Calculated properties

| Crystal | Space group | Case | Theory | Remark | Result | experimental value |
|---|---|---|---|---|---|---|
| tetragonal ordered Ge<sub>0.5</sub>Si<sub>2.5</sub>N<sub>4</sub> | I-4 | neutral vacancy on the N sublattice (next to 3 Si), 28-atom supercell, referenced to the pure elements | MACE-MPA-0 (machine-learned potential) | - | formation energy 4.3 eV | - |
| ScZnInO4 | R3m | Au substituting for Zn, 1 in 4 | DFT-PBE | doubtful: it includes the strain energy of another functional's geometry | substitution energy 4.5 eV | - |
| rock-salt KCl | Fm-3m | - | DFT-PBEsol | - | lattice constant a 6.217 Å; density 2.061 g/cm³; mean distance to the nearest neighbour 3.108 Å; shortest distance between two atoms 3.108 Å | a = 6.277 Å (sylvite), density = 2 g/cm³ (sylvite, specific gravity, rounded) |
| rutile WO<sub>2</sub>(100) surface | - | 12.5 Å thick | AM05 | - | work function 5.8 eV | WO2 (P21/c): work function = 4.95 eV |
| wurtzite ZnSe | P63mc | (10-10) surface, 3.4 Å film | DFT-PBE | - | electron affinity 3.3 eV | ZnSe (F-43m): electron affinity = 4.09 eV (approximate value) |
| SnGeSb4Se8 | - | sheet | PET-OMAD-S (machine-learned potential) | - | formation energy -0.3 eV/atom | - |
| α-quartz SiO<sub>2</sub> | - | - | rSCAN | doubtful | hole mass (harmonic mean over directions) 3.296 m_e | - |
| orthorhombic BiSbO<sub>4</sub> | Cmmm | neutral vacancy on the O sublattice (3-fold site), 24-atom supercell, referenced to the pure elements | DFT-r2SCAN | - | formation energy 2.0 eV | - |
| AlN | F-43m | (110) surface, 9.3 Å film | PBE+D3 | - | theoretical smallest direct gap 2.946 eV | AlN (F-43m): smallest direct gap = 5.93 eV (film, spectroscopic ellipsometry) |
| hexagonal ordered In<sub>0.5</sub>Ga<sub>0.5</sub>S<sub>0.5</sub>Se<sub>0.5</sub> | P-6m2 | - | SevenNet-0+D3(BJ) (machine-learned potential) | - | elastic constant C44 7.66 GPa; Poisson's ratio (Hill average) 0.300 | - |
| Hf2PbSi | Pmn21 | (100) surface, 5.9 Å film | DFT-PBE | - | work function 4.2 eV | - |
| monoclinic In<sub>3</sub>Ga<sub>2</sub>AlN<sub>6</sub> | Cm | - | DFT-PBE | - | lattice constant a 12.43 Å; lattice constant b 3.370 Å; lattice constant c 8.067 Å | - |